First-principles data

At the BEEF-vdW level, Fe6GaCd (P4/mmm) shows a cell volume per atom of 13 Å³/atom. According to MACE-MPA-0 (machine-learned potential), Ni2Au3CuSn6 (P-31m) (-0.5% (0001) biaxial strain) has a cell volume per atom of 21 Å³/atom. According to HSE06+D3, SiI4 (I-42m) has a cell volume per atom of 48 Å³/atom. When SiI4 (Pa-3) is measured, the volume is 42.98 Å³/atom (diffraction). According to SevenNet-l3i5 (machine-learned potential), InSc3N4 (R3m) (+2.4% biaxial strain in the (0001) plane) has a cell volume per atom of 15 Å³/atom.